Simulation summary

rock-salt ScN, +1% biaxial strain in the (111) plane by PBE -> unit-cell parameter a 4.542 angstrom, mass density 4.180 g/cm^3, mean nearest-neighbour (NN) spacing 2.271 angstrom, shortest bond length from N to its first coordination sphere 2.271 angstrom, maximum distance from N to its first-shell neighbors 2.271 angstrom, εzz (z normal to the (111) plane) -0.415 %; vs expt.: unstrained ScN (B1, Fm-3m): density 4.21 g/cm³; unstrained ScN (Fm-3m): a = 4.44 Å (diffraction)
ordered Ta₁.₅Nb₀.₅O₅ (space group Cm, No. 8), -0.75% biaxial strain in the (100) plane by PBEsol -> unit-cell parameter a 7.700 angstrom, unit-cell parameter b 7.666 angstrom, c 6.736 angstrom, mass density 6.885 g/cm^3, mean nearest-neighbour (NN) spacing 1.920 angstrom, shortest bond length from Nb to its first coordination sphere 1.873 angstrom
Sc4InN5 (space group R-3m) by PBEsol -> unit-cell parameter a 3.198 angstrom, c 38.85 angstrom, mass density 5.280 g/cm^3, mean nearest-neighbour (NN) spacing 2.244 angstrom, shortest bond length from In to its first coordination sphere 2.302 angstrom, maximum distance from In to its first-shell neighbors 2.302 angstrom
LaSc (space group P4/mmm) by PBEsol -> unit-cell parameter a 3.621 angstrom, c 4.371 angstrom, mass density 5.328 g/cm^3, mean nearest-neighbour (NN) spacing 3.366 angstrom, shortest bond length from La to its first coordination sphere 3.366 angstrom, maximum distance from La to its first-shell neighbors 3.621 angstrom
Mn₃Pt (space group P6₃/mmc, No. 194), +3% uniaxial strain along [1-100] by LDA -> unit-cell parameter a 5.219 angstrom, c 3.940 angstrom, mass density 13.12 g/cm^3, mean nearest-neighbour (NN) spacing 2.381 angstrom, shortest bond length from Mn to its first coordination sphere 2.325 angstrom, maximum distance from Mn to its first-shell neighbors 2.887 angstrom
ordered In₀.₂Al₀.₈Sb (space group R3m, No. 160), at 3 GPa by r²SCAN -> unit-cell parameter a 4.352 angstrom, c 53.24 angstrom, mass density 4.743 g/cm^3, mean nearest-neighbour (NN) spacing 2.643 angstrom, shortest bond length from In to its first coordination sphere 2.730 angstrom, maximum distance from In to its first-shell neighbors 2.776 angstrom
MnCoTe₂ (space group Pmma, No. 51), -3% biaxial strain in the (001) plane by PBEsol -> unit-cell parameter a 5.126 angstrom, unit-cell parameter b 3.769 angstrom, c 7.043 angstrom, mass density 9.008 g/cm^3, mean nearest-neighbour (NN) spacing 2.564 angstrom, shortest bond length from Te to its first coordination sphere 2.562 angstrom
CoRu₃Si₄ (space group Pm, No. 6) by PBE -> unit-cell parameter a 5.686 angstrom, unit-cell parameter b 2.959 angstrom, c 6.288 angstrom, mass density 7.447 g/cm^3, mean nearest-neighbour (NN) spacing 2.398 angstrom, β (conventional cell) 90.03 degrees
CSi₂ (space group Imma, No. 74) by PBEsol -> unit-cell parameter a 2.582 angstrom, unit-cell parameter b 11.64 angstrom, c 4.835 angstrom, mass density 3.116 g/cm^3, mean nearest-neighbour (NN) spacing 1.817 angstrom
ZnSnO₂ (space group P4/nmm, No. 129), at 8 GPa by rev-vdW-DF2 -> unit-cell parameter a 3.886 angstrom, c 8.150 angstrom, mass density 5.830 g/cm^3, mean nearest-neighbour (NN) spacing 2.104 angstrom, shortest bond length from Sn to its first coordination sphere 2.232 angstrom, maximum distance from Sn to its first-shell neighbors 2.232 angstrom
Na₄AuBiS₄ (space group C2/m, No. 12), -3.6% uniaxial strain along [010] by PBEsol -> unit-cell parameter a 13.97 angstrom, unit-cell parameter b 3.729 angstrom, c 11.28 angstrom, mass density 4.393 g/cm^3, mean nearest-neighbour (NN) spacing 2.642 angstrom, shortest bond length from Bi to its first coordination sphere 2.753 angstrom
skutterudite EuOs₄Sb₁₂, +1% uniaxial strain along [111] by PBE -> unit-cell parameter a 9.444 angstrom, mass density 9.360 g/cm^3, mean nearest-neighbour (NN) spacing 2.707 angstrom, shortest bond length from Sb to its first coordination sphere 2.655 angstrom, maximum distance from Sb to its first-shell neighbors 3.023 angstrom, average strain perpendicular to the loading direction -0.320 %; vs expt.: unstrained EuOs4Sb12 (Im-3): a = 9.325 Å (single crystal, 296 K, single-crystal X-ray diffraction)
Ba2HgFeS4 (space group P4/mmm) by PBEsol -> unit-cell parameter a 4.541 angstrom, c 10.59 angstrom, mass density 5.016 g/cm^3, mean nearest-neighbour (NN) spacing 2.515 angstrom, shortest bond length from S to its first coordination sphere 2.270 angstrom, maximum distance from S to its first-shell neighbors 2.364 angstrom
Ti2GaAl (space group Pmm2), +1.5% uniaxial strain along [100] by LDA -> unit-cell parameter a 2.804 angstrom, unit-cell parameter b 5.511 angstrom, c 11.72 angstrom, mass density 5.293 g/cm^3, mean nearest-neighbour (NN) spacing 2.745 angstrom, shortest bond length from Ti to its first coordination sphere 2.738 angstrom
K3GaSe3 (space group P21/c), -4.5% biaxial strain in the (010) plane by PBE -> unit-cell parameter a 7.824 angstrom, unit-cell parameter b 14.33 angstrom, c 10.08 angstrom, mass density 3.150 g/cm^3, mean nearest-neighbour (NN) spacing 2.753 angstrom, shortest bond length from K to its first coordination sphere 3.163 angstrom
ordered KTa₀.₅Nb₀.₅O₃ (space group R3m, No. 160) by PBE -> unit-cell parameter a 5.712 angstrom, c 14.03 angstrom, mass density 5.633 g/cm^3, mean nearest-neighbour (NN) spacing 2.100 angstrom, shortest bond length from O to its first coordination sphere 1.925 angstrom, maximum distance from O to its first-shell neighbors 2.123 angstrom